DFT results

formula & space group & system & functional & remark & theoretical electronic band gap [eV] & lab value \\
\hline
TaNi₂Si₂ & Fmmm & - & HISS & - & 0.00 & - \\
SrAgAl₂Si (1 0 0) & Imm2 & slab thickness = 4.2 Å & HSE06 & - & 0.00 & - \\
Fr₂Sb₃ & Fmmm & - & HSE06 & - & 0.68 & - \\
Ru2BiPb3 & C2/m & - & HISS & - & 0.00 & - \\
CsHSe & - & (100)-oriented film, slab thickness of about 10 Å, indexed in the ordered cell, Cs atoms nearest the surface replaced with Rb & HSE06 & - & 3.49 & - \\
Ba₃SrAg₄As₂Sb₂ & Cm & - & r²SCAN & - & 0.00 & - \\
Hf₄Sb₂AsP (112̄0) & P3̄m1 & slab thickness = 3.8 Å & HSE06 & - & 0.00 & - \\
SrCa5Se6 & P-62m & - & LDA & - & 1.74 & - \\
Ta2NbB4 & P1 & - & HSE06 & - & 0.00 & - \\
Cr₂AlC (112̄0) & R3̄m & slab thickness = 4.2 Å & HSE12s & - & 0.00 & bulk Cr2AlC (MAX phase): band gap 0 eV (metallic, no gap) \\
Ag₂Cu₇Al₃ (0 1 0) & Imm2 & slab thickness = 5.5 Å & HSE06 & - & 0.00 & - \\
WPt2 & Cmcm & (001) surface, 11.3 Å film & MVS & - & 0.00 & - \\
MgMnAu₂ (1 1 0) & P4/mmm & slab thickness = 6.8 Å & HSE06 & - & 0.00 & - \\
La₂PtAl (112̄0) & R3m & slab thickness = 11.3 Å & PBEsol & - & 0.00 & - \\
Hg₂ZnO₃ (1 0 0) & Cmc2₁ & slab thickness = 10.5 Å & r²SCAN+D3(BJ) & - & 0.63 & - \\
BaCaAs₂ & P6̄2m & - & SCAN+rVV10 & - & 0.24 & - \\
YVGe & P4/nmm & (100) surface, 7.7 Å film & r²SCAN & doubtful & 0.00 & - \\
LaIrPdGa₂ & P4/nmm & - & r²SCAN+SOC & - & 0.00 & - \\
Sr₂ZnAl₃ & Cm & - & HSE06 & - & 0.00 & - \\
TlCdInBr6 & P312 & (11-20) surface, 3.5 Å film & HSE06 & - & 4.55 & - \\
Mg2Hg3SSe4 & Cm & - & PBEsol & - & 0.00 & - \\
Rb₇KH₂Cl₂Br₄ & Cm & - & HSE06 & - & 4.53 & - \\
HfAg₃ & P4/nmm & - & HSE06 & - & 0.00 & - \\
CeY₃Rh₄P₄ & C2 & - & HSE06 & - & 0.00 & - \\
In2GaAlTe4 & C2 & (100) surface, 10.5 Å film & HSE06 & doubtful: the cells may differ in a second way, such as a distortion that only some of them made, so their differences needn't come from the stated change & 0.66 & - \\
PbHfO₃ (0 1 0) & P2₁/m & slab thickness = 6.9 Å & HSE06 & - & 4.18 & bulk PbHfO3 (perovskite, Pbam): band gap 3.4 eV (optical measurement) \\
Ti4Bi3Sb & R3 & - & HSE12s & - & 0.00 & - \\
CsCrTe₂ (112̄0) & R3̄m & slab thickness = 4.1 Å & r²SCAN+rVV10 & - & 0.00 & - \\
Ba₂Mg₆In (1 0 0) & C2/m & slab thickness = 5.3 Å & HISS & - & 0.00 & - \\
Cd₃HgSeTe₃ & Cm & - & HISS & - & 1.12 & - \\
InAlTe₃ & R3m & - & rVV10 & - & 0.00 & - \\
Cs4RbCuSb2 & R-3m & (11-20) surface, 12.7 Å film & HSE06 & - & 0.72 & - \\